r²SCAN run on Ti2FeSi2 (C2/m, no. 12) finished: average volume per atom = 14 Å^3/atom
r²SCAN run on Sc0.625Bi0.375VO4 (I41/amd), random alloy finished: average volume per atom = 13 Å^3/atom
r²SCAN run on BaSn0.7Zr0.3(PO4)2 (C2/m), random alloy finished: average volume per atom = 14 Å^3/atom
r²SCAN run on zinc blende BeSe finished: average volume per atom = 17 Å^3/atom
r²SCAN run on UFeSi (Pnma, no. 62) finished: average volume per atom = 17 Å^3/atom; vs experiment: volume 16.23 Å³/atom (diffraction)
r²SCAN run on Ag3FeF8 (P1, no. 1) finished: average volume per atom = 16 Å^3/atom
r²SCAN run on Cu2ZnGe0.625Sn0.375S4 (I-42m, no. 121), randomly mixed alloy finished: average volume per atom = 19 Å^3/atom
r2SCAN+rVV10 run on AgIn(Te0.9S0.1)2 (I-42d, no. 122), randomly mixed alloy finished: average volume per atom = 32 Å^3/atom
r²SCAN run on LuV0.5As0.5O4 (I41/amd), random alloy finished: average volume per atom = 13 Å^3/atom
r²SCAN run on X2-Y2SiO5 finished: average volume per atom = 13 Å^3/atom; vs experiment: volume 13.83 Å³/atom (diffraction)
r2SCAN+U run on V3O5 (P-1, no. 2) finished: average volume per atom = 10 Å^3/atom; vs experiment: V3O5 (C2/c): volume 10.17 Å³/atom (diffraction)
r2SCAN+rVV10 run on Sr2NiGe (R3m, no. 160) finished: average volume per atom = 31 Å^3/atom
r2SCAN+U run on Co0.25Zn0.75PtF6 (R-3, no. 148), randomly mixed alloy finished: average volume per atom = 12 Å^3/atom
r²SCAN run on TaNb (Nb fraction 0.25) (Im-3m, no. 229), randomly mixed alloy finished: average volume per atom = 18 Å^3/atom
r²SCAN run on Sr3P14 (P2_1/c, no. 14) finished: average volume per atom = 24 Å^3/atom
r²SCAN run on Y0.5In0.5TaO4 (P2/c, no. 13), randomly mixed alloy finished: average volume per atom = 12 Å^3/atom
r²SCAN run on Sc5SbS4 (Immm) finished: average volume per atom = 19 Å^3/atom
r2SCAN+rVV10 run on Nb3PoI7 (P3m1, no. 156) finished: average volume per atom = 33 Å^3/atom
r²SCAN run on Ti3Al0.75Ga0.25 (P6_3/mmc, no. 194), randomly mixed alloy finished: average volume per atom = 16 Å^3/atom
r²SCAN run on Ru0.25Ti0.75O2 (P4_2/mnm, no. 136), randomly mixed alloy finished: average volume per atom = 10 Å^3/atom
r2SCAN+U run on In2V2O7 (Cm) finished: average volume per atom = 13 Å^3/atom
r2SCAN+rVV10 run on PtSeS (R-3m, no. 166) finished: average volume per atom = 20 Å^3/atom
r²SCAN run on YFeGe2 (P2_1/m, no. 11) finished: average volume per atom = 18 Å^3/atom
r²SCAN run on ThPd2Ge2 (I4/mmm, no. 139) finished: average volume per atom = 19 Å^3/atom